First-principles data

Task: estimate the GGA-PBEsol result for hexagonal ordered Si0.5Sn0.5 in P-6m2 (remark: without LO-TO splitting).
Answer: ω_max(Γ) 437 1/cm

Task: estimate the PBE0 result for rhombohedral Ga3In2P4Sb in R3m.
Answer: theoretical energy band gap 1.01 eV

Q: What does HSE06 hybrid DFT give for trigonal ordered Mg0.5Hg0.5S in P3m1 (+0.75% uniaxial strain parallel to [1-100])?
A: The average volume per atom is 24.4 Å³/atom.

Task: estimate the HSE12 result for Sn4PbSeTe4 in R3m (remark: doubtful).
Answer: hole eff. mass (directional harmonic avg.) 0.409 mₑ

Task: estimate the GGA-PBEsol result for KLi2F3 in Immm (+1.6% biaxial strain in the (010) plane).
Answer: strain energy 1.422 meV per atom and average in-plane stress (tensile positive) 1.196 GPa

Q: What does DFT-LDA give for rhombohedral GaPtCa2O6 in R-3 (at a pressure of 16 GPa)?
A: The theoretical energy band gap is 0.00 eV.

Q: What does r2SCAN meta-GGA give for SrHfO3 in Cmcm (+3% biaxial strain in the (001) plane) (remark: without LO-TO splitting)?
A: The ω_max(Γ) is 737 1/cm.

Task: estimate the GGA-PBEsol result for hexagonal CuRu5 in P-6m2.
Answer: electronic density of states near the Fermi level (within about 0.2 eV) 0.837 states/eV per atom, isotropic shear modulus μ (Hill approximation) 152.7 GPa, E_VRH 391.3 GPa, elastic stiffness constant C11 556.4 GPa, elastic stiffness constant C12 190.8 GPa and elastic stiffness constant C13 167.2 GPa

Q: What does rVV10 give for SnGeTe3 in R-3?
A: The calculated density is 5.796 g cm⁻³, the average distance from each atom to its closest neighbor is 2.848 Å, the a is 7.271 Å and the Te-site bond length averaged over the 3 nearest neighbours is 2.963 Å.

Task: estimate the r2SCAN meta-GGA result for KAgF2 in P63/mmc (-1.5% biaxial strain in the (11-20) plane).
Answer: theoretical Eg^dir 2.533 eV

Q: What does PET-OMAD-S+D3(BJ) (machine-learned potential) give for hexagonal AgBa2LiP2 in P-6m2?
A: The isotropic shear modulus μ (Hill approximation) is 35.03 GPa, the E_VRH is 86.22 GPa, the elastic stiffness constant C11 is 107.8 GPa, the elastic stiffness constant C12 is 29.34 GPa, the elastic stiffness constant C13 is 32.91 GPa and the elastic stiffness constant C33 is 78.37 GPa.

Task: estimate the GGA-PBEsol result for SrMgCu2Ga2 in P-3m1 (on the lattice of SrMgAu2Ga2).
Answer: theoretical energy band gap 0.00 eV

Q: What does r2SCAN meta-GGA give for trigonal SnGePb in P3m1?
A: The electronic density of states near the Fermi level (within about 0.4 eV) is 0.255 states/eV per atom, the isotropic shear modulus μ (Hill approximation) is 17.95 GPa, the E_VRH is 47.08 GPa, the elastic stiffness constant C11 is 63.22 GPa, the elastic stiffness constant C12 is 31.23 GPa and the elastic stiffness constant C13 is 26.35 GPa.

Task: estimate the GGA-PBEsol result for hexagonal Ta4C2PS in P-6m2.
Answer: elastic stiffness constant C33 382.2 GPa, elastic stiffness constant C44 153.4 GPa, Poisson's ratio (Voigt–Reuss–Hill average) 0.277, polycrystalline P-wave velocity 5.669 km s⁻¹, transverse wave speed cT in a polycrystalline solid 3.149 km s⁻¹ and Debye temperature ΘD from the average sound velocity 441.1 K

Q: What does TM give for monoclinic zirconium(IV) oxide in P2_1/c (at a pressure of 10 GPa)?
A: The average volume per atom is 10.9 Å³/atom.
Measurements on ZrO2 (P21/c) at ambient pressure find a volume of 11.72 Å³/atom (diffraction).

Task: estimate the HSE06 hybrid DFT result for tetragonal ordered Sn0.5Ge0.5O2 in I-4m2.
Answer: theoretical energy band gap 3.21 eV

Task: estimate the HSE06 hybrid DFT result for monoclinic magnesium hexafluorostannate in C2/m.
Answer: theoretical energy band gap 7.63 eV

Task: estimate the PET-MAD-S 1.6 (machine-learned potential) result for orthorhombic MgBa2Se3 in Immm.
Answer: K0 44 GPa

Q: What does GGA-PBEsol give for rhombohedral ZnCdMg2O4 in R-3m?
A: The minimum optical phonon frequency ω_min at the Γ point (imaginary modes negative) is 87.88 1/cm, the mean electronic dielectric constant ε∞ is 4.412, the directionally averaged lattice thermal conductivity κL at 300 K is 6.972 W/(m K), the κL (⊥ c, 300 K) is 8.082 W/(m K), the c-axis component of the lattice thermal conductivity tensor at 300 K is 4.753 W/(m K) and the direction-averaged lattice contribution to the thermal conductivity at 300 K with every element isotopically pure is 7.133 W/(m K).

Q: What does DFT-LDA give for NbAgCu4 in F-43m (on the lattice of NbRuCu4)?
A: The electronic density of states near the Fermi level (within about 0.2 eV) is 0.424 states/eV per atom.

Q: What does SevenNet-l3i5+D3(BJ) (machine-learned potential) give for monoclinic AgGeNS in C2/c?
A: The ΔEf is 0.14 eV per atom.

Q: What does rMS-RPBEl give for MgRh2Si in Fm-3m?
A: The average volume per atom is 13.3 Å³/atom.

Task: estimate the PET-OMat-S+D3(BJ) (machine-learned potential) result for Pb2Ca2IBr7 in Cm.
Answer: average volume per atom 34.9 Å³/atom

Q: What does OFR2 give for tetragonal AgZr2Si in P4/mmm?
A: The average volume per atom is 18.2 Å³/atom.

Task: estimate the r2SCAN+rVV10 result for orthorhombic InRh2Y2 in Immm.
Answer: ΔEf -0.85 eV per atom

Task: estimate the PBEsol+D3(BJ) result for monoclinic Al2In4NSb5 in Pm.
Answer: electronic density of states near the Fermi level (within about 0.4 eV) 0.172 states/eV per atom

Q: What does HSE06 hybrid DFT give for La2MnO2 in I4/mmm (remark: not the ground state)?
A: The electronic density of states near the Fermi level (within about 0.2 eV) is 0.307 states/eV per atom, the spin polarisation in the vicinity of the Fermi level is 23.12 % and the maximum atom-resolved spin moment is 4.526 μB.

Q: What does SevenNet-l3i5+D3(BJ) (machine-learned potential) give for orthorhombic BiLi4RbCsSb in Pmm2 (remark: doubtful: it relaxed to a cell whose proportions differ from the given one's by over 8%)?
A: The ΔEf is -0.50 eV per atom.

Task: estimate the r2SCAN meta-GGA result for rhombohedral BeK4P2 in R-3m.
Answer: total (electronic + ionic) dielectric constant 7.8

Q: What does r2SCAN+D3(BJ)-ATM give for monoclinic Sc3Y5O4 in C2?
A: The average volume per atom is 18.3 Å³/atom.

Q: What does GGA-PBEsol give for rhombohedral AgLi4I5 in R3m?
A: The average electron effective mass is 0.32 mₑ.

Q: What does WC give for cubic IrTaSi in F-43m ((001) biaxial strain, ε = -2.25%)?
A: The average volume per atom is 16.9 Å³/atom.
In the lab, unstrained IrTaSi (Pnma) shows a volume of 14.64 Å³/atom (diffraction).